Simulation summary

According to r2SCAN meta-GGA, Be3ZnTe4 (P-43m) has a V/N of 24.1 A^3/atom.

At the PET-OMat-S (machine-learned potential) level, orthorhombic ordered Mg0.5Hg0.25Zn0.25Se (Pmm2, orthorhombic) shows a V/N of 27.0 A^3/atom.

At the r2SCAN+D3(BJ)-ATM level, orthorhombic Ca2Al3 (Immm, orthorhombic) shows a V/N of 24.1 A^3/atom.

At the N12 level, tetragonal ordered Sn0.5Si0.5O2 (I-4, tetragonal) (uniaxial strain ∥ [100]: -2.4%) shows a V/N of 18.3 A^3/atom.

According to DFT-LDA, orthorhombic Li4CuNCl2 (Immm, orthorhombic) has a V/N of 14.7 A^3/atom.

According to optPBE-vdW, hexagonal antiperovskite Ba3NSb has a V/N of 33.5 A^3/atom.

According to HISS, monoclinic Cd3In2GaP3Se3 (Cm, monoclinic) has a V/N of 25.6 A^3/atom.

According to HSEsol, tetragonal SrHfPd2 (P4/mmm, tetragonal) has a V/N of 21.3 A^3/atom.

At the r2SCAN meta-GGA level, orthorhombic yttrium indium oxide (YInO3) (Pnma, orthorhombic) shows a V/N of 12.9 A^3/atom. Experiment gives YInO3 (P63cm) a volume of 13.86 Å³/atom (diffraction).

According to PBEsol+D3, tetragonal Ca4AsSe2Cl (I4/mmm, tetragonal) has a V/N of 24.9 A^3/atom.

At the optB86b-vdW level, cubic IrRh7 (Fm-3m, cubic) shows a V/N of 13.8 A^3/atom.

According to r2SCAN+D3(BJ)-ATM, triclinic C2INO (P-1, triclinic) has a V/N of 21.5 A^3/atom.